Calculated properties

HgPt3 (111) [Pm-3m], 11.5 Å thin film
functional: r2SCAN meta-GGA
work function: 5.22 eV

Cr3Te4 [C2/m], (110) surface, 3.7 Å film
functional: DFT (PBE)
work function: 4.55 eV
lab value: Cr3Te4 (C2/m): work function 5.49 eV (film, 7 nm, synchrotron photoemission)

AuCoSb4 (110) [P2/m], 12.7 Å thin film
functional: DFT (PBE)
work function: 4.53 eV

beta-LiPb [Pm-3m], (110) surface, 12.4 Å film
functional: DFT (PBEsol)
work function: 3.79 eV

AuTi, (110) slab, approx. thickness 7 Å, Cu instead of the outermost Au
functional: DFT-LDA
remark: doubtful
work function: 3.59 eV

vacancy-ordered double perovskite WCs2Cl6 (110) [Fm-3m], 14.3 Å thin film
functional: vdW-DF-C09
work function: 4.06 eV

SnAgNi2 (110) [Fm-3m], 4.3 Å thin film
functional: DFT (PBEsol)
work function: 4.56 eV

Al9NbTa2 (100) [C2/m], 12.7 Å thin film
functional: WC
work function: 3.95 eV

WNbSi4 (100) [C2/m], 4.0 Å thin film
functional: DFT (PBE)
work function: 4.38 eV

BiBa4Sb (100) [I4mm], 5.3 Å thin film
functional: DFT (PBE)
work function: 2.02 eV

BaZrPI [R3m], (11-20) surface, 8.1 Å film
functional: DFT (PBEsol)
work function: 2.28 eV

W2Mo5, (0001) film, about 13 Å thick ({111} on the underlying cubic axes), with Re for the outermost Mo
functional: DFT (PBE)
work function: 4.39 eV

ordered Hf0.5Zr0.5O2 (100) [Cmmm], 3.4 Å thin film
functional: DFT (PBEsol)
work function: 5.89 eV

orthorhombic PtSi [Pnma], (010) surface, 5.5 Å film
functional: DFT (PBE)
work function: 4.81 eV
lab value: PtSi (Pnma): work function 4.97 eV

MgNi2O3 [P-3m1], (10-10) surface, 7.7 Å film
functional: PW91
remark: doubtful
work function: 4.65 eV

H2MnO2, 2D sheet
functional: DFT (PBEsol)
work function: 1.89 eV